## Ga2InAl5Te3Se5 (space group Pm)
r2SCAN+D3(BJ) results
directionally averaged hole effective mass (harmonic mean): 0.398 m0
enthalpy of mixing ΔH_mix from the Pm end members In6Ga2Te3Se5 and Al6Ga2Te3Se5: -5.333 meV per atom

## GeSiN2O (space group P2_1), (001) slab, 4.8 Å film
PBEsol results
surface formation energy: 1.54 J m-2

## GaSe, 2D sheet
HSE06@PBE results
calculated width of the largest electronic gap close to E_F: 2.955 eV
calculated gap between the highest occupied and lowest unoccupied levels: 2.955 eV

## HfTa2C3 (space group P-3m1), neutral Ta vacancy, 24-atom cell
LDA results
D(E) averaged from about 0.4 eV below to about 0.4 eV above E_F: 0.255 states/eV per atom

## low cristobalite (SiO2)
Vashishta (force field) results
atomic volume: 13.5 Å^3/atom
lab value: volume = 14.27 Å³/atom (296 K, diffraction)

## GeP3 (space group R-3m), (10-11) surface, 15.4 Å film
PBEsol results
surface formation energy: 0.57 J m-2

## PbSi2N4 (space group I-42d), substitutional Al impurity at the Pb site (AlPb), 1 in 4
PBE results
lattice parameter along the a axis: 6.816 Å
unit-cell parameter c: 6.989 Å
⟨d_NN⟩ (dopant site, 4-fold coordination): 1.900 Å
relative change in volume per atom: -3.738 %

## CoFe (space group R-3m)
PBEsol results
average electron speed at the Fermi level: 2.908 10⁵ m/s
highest spin magnetic moment among all atomic sites: 2.466 Bohr magnetons
lab value: CoFe (Pm-3m): ordered moment = 2.8 μB (for Fe, ordered alloy, approximate, neutron diffraction and magnetization)

## InAlSe3 (space group R32)
PBE results
atomic volume: 23.8 Å^3/atom

## Pb2Mo (space group P6_422)
MACE-MPA-0 (machine-learned potential) results
remark: without LO-TO splitting
maximum zone-center phonon frequency (no LO-TO splitting): 130 cm-1

## CuZnAl4 (space group I422), (100) surface, 9.1 Å film
PBE+D3(BJ) results
D(E) averaged from about 0.2 eV below to about 0.2 eV above E_F: 0.391 states/eV per atom

## CeBaNaAsO6 (space group F-43m), neutral Na-on-Ce antisite (NaCe), 40-atom cell
PBEsol results
remark: doubtful: the moment doesn't fit the electron count, so bands are partly filled on this k-mesh
total magnetization of the cell: 2.334 Bohr magnetons
highest spin magnetic moment among all atomic sites: 0.200 Bohr magnetons

## wurtzite InSb, (11-20) slab, 9.4 Å film
PBE results
⟨d_NN⟩: 2.847 Å
film thickness t from the outermost nuclear positions: 7.558 Å
closest atom–atom distance: 2.832 Å

## Ge5Si2C (space group P3m1), neutral Ge-on-C antisite, under -0.5% of biaxial strain in the (0001) plane (on the ordered crystal's own axes), 32-atom cell, from the pure elements
PET-OMAD-S (machine-learned potential) results
ΔE_f: -1.88 eV

## NbYO4 (space group P2/c)
r2SCAN results
closest atom–atom distance: 1.858 Å

## Al4Ga3PAs6 (space group Cm)
GFN1-xTB (tight binding) results
atomic volume: 22.5 Å^3/atom

## BiSbSe2Te (space group R3m), 2D sheet, 2 layers
r2SCAN+D3(BJ) results
ionization potential (IP): 5.62 eV

## VNbS2Se2, 2D sheet
rSCAN results
remark: doubtful
electron work function: 5.65 eV

## Sc2O3 (space group R-3c)
r2SCAN+rVV10 results
atomic volume: 11.6 Å^3/atom
lab value: Sc2O3 (Ia-3): volume = 11.96 Å³/atom (diffraction)

## MnSnCl6 (space group R3), sheet, 2 layers
rev-vdW-DF2 results
remark: doubtful: the reference from which the result counts may be unsound
E_vac − E_CBM: 5.44 eV

## Cu2Cd (space group I4/mmm), (110) slab, 6.5 Å film
PBE results
electron work function: 4.43 eV

## ilmenite-type SnMnO3, substitutional Nb impurity at the Sn site (NbSn), 1 in 8
PBE results
remark: doubtful
ΔE_sub: -2.55 eV

## AlAg (space group R-3m), (10-11) slab, 7.7 Å film
LDA results
remark: doubtful: it includes the strain energy of another functional's geometry
surface formation energy: 1.11 J m-2

## Bi3Se4 (space group R-3m)
PBE+D3(BJ) results
atomic volume: 28.3 Å^3/atom
lab value: volume = 29.67 Å³/atom (diffraction)